1. LuMnC (space group P42/mmc, #131): PBEsol net spin moment 0.00 Bohr magnetons per atom
2. CaMnAl2O6 (space group P212121, #19): r²SCAN+U mean atomic volume 9.8 Å³/atom
3. Mn2CuZn (space group P4mm, #99): r2SCAN heat of formation -0.08 eV per atom
4. Cu2HfRuS5 (space group P21/c, #14): r²SCAN+rVV10 net spin moment 0.00 Bohr magnetons per atom
5. NbGa3B2 (space group P2/c): r2SCAN ρ 6.11 g/cc, energy relative to the most stable decomposition products 71 meV per atom, cohesive energy 4.86 eV per atom, electronic density of states at the Fermi level N(EF) 0.18 per eV per atom
6. Si3S7 (space group P-1): r²SCAN+rVV10 heat of formation -0.66 eV per atom
7. Mn3Co8Si5 (space group Pm-3m, #221): r2SCAN mean atomic volume 10.8 Å³/atom
8. Ruddlesden–Popper Sr3Ru2O7 (space group Ccce, #68): PBEsol+DMFT at 600 K magnetic-ion character at the poorer band edge in DMFT, set to 0 if gapless or if a wide band determines the gap 0.00 %
9. SrBiNbO5 (space group Pnma, #62): r2SCAN calculated band gap Eg 2.80 eV
10. AgCrS2 (space group P63mc, #186): HSE06 calculated band gap Eg 2.01 eV
11. NaAlTe2 (space group P3121, #152): r2SCAN ρ 3.83 g/cc, energy relative to the most stable decomposition products 56 meV per atom, cohesive energy 3.08 eV per atom
12. NiRh4In3 (space group Im-3m, #229), (100) face: PBEsol surface energy σ 2.01 J/m²
13. Ru2Cu3 (space group P2/m, #10): r2SCAN net spin moment 0.00 Bohr magnetons per atom
14. Mn2VGa (space group Fm-3m, #225), double counting: fixed, kelvin: 600: PBEsol+DMFT at 600 K with a fixed double counting magnetic-ion character at the poorer band edge in DMFT, set to 0 if gapless or if a wide band determines the gap 0.00 %
15. ZnMnSn2N4 (space group I-4): r²SCAN+rVV10 ρ 6.26 g/cc, energy relative to the most stable decomposition products 80 meV per atom, cohesive energy 4.06 eV per atom
16. Ca3ZrO5 (space group Pmc21), no spin: r2SCAN mean atomic volume 13.6 Å³/atom
17. CuCrO4 (space group Cmcm, #63): r²SCAN+U ρ 4.28 g/cc, energy relative to the most stable decomposition products 11 meV per atom
18. BaTi5Al3 (space group P4/nmm, #129): r2SCAN mean atomic volume 21.6 Å³/atom
19. BeF2 (space group I-42d): r2SCAN rigidity modulus 16 GPa, tensile modulus 34 GPa
20. LaYHfSe5 (space group P4/nmm, #129): r²SCAN+rVV10 net spin moment 0.00 Bohr magnetons per atom
21. PtB (space group I41md, #109): a learned potential, on a structure that the potential relaxed and DFT didn't mean atomic volume of the structure optimised with a machine-learned potential and not with DFT 11.01 Å³/atom, MLFF formation energy E_form of the MLFF-optimised structure without DFT re-optimisation 0.112 eV per atom, MLP-predicted formation energy with respect to competing phases for a structure relaxed by the MLP only, without DFT 263 meV per atom; vs experimental value: PtB (P63/mmc): volume = 9.91 Å³/atom (diffraction)
22. La3NbS5 (space group Pnma, #62): r²SCAN+rVV10 heat of formation -2.14 eV per atom
23. Tl2MgSnTe4 (space group C2/c): r²SCAN+rVV10 heat of formation -0.43 eV per atom
24. Y4GaN5 (space group Pmn21, #31): r2SCAN mean atomic volume 13.7 Å³/atom
25. K4CdAsP (space group Cm, #8): r2SCAN ρ 2.64 g/cc, cohesive energy 1.99 eV per atom
26. Fe6TeO12 (space group R-3), (10-11) surface: r2SCAN surface energy σ 0.84 J/m²
27. CsBi11Fe12MoO38 (space group Imm2, #44): r²SCAN+rVV10 mean atomic volume 15.3 Å³/atom
28. Fr4Sr3CaBi4 (space group P-42m, #111): r²SCAN+rVV10 net spin moment 0.00 Bohr magnetons per atom
29. cubic perovskite SrCrO3: r2SCAN rigidity modulus 114 GPa, tensile modulus 286 GPa
30. AlSeF7 (space group P3): r2SCAN net spin moment 0.00 Bohr magnetons per atom
31. Cu3In2Sb4 (space group I4/mcm, #140): r²SCAN+rVV10 ρ 8.09 g/cc, energy relative to the most stable decomposition products 246 meV per atom, cohesive energy 3.05 eV per atom, electronic density of states at the Fermi level N(EF) 0.40 per eV per atom
32. AgSb3Te2 (space group P-3m1, #164): r²SCAN+rVV10 calculated band gap Eg 0.00 eV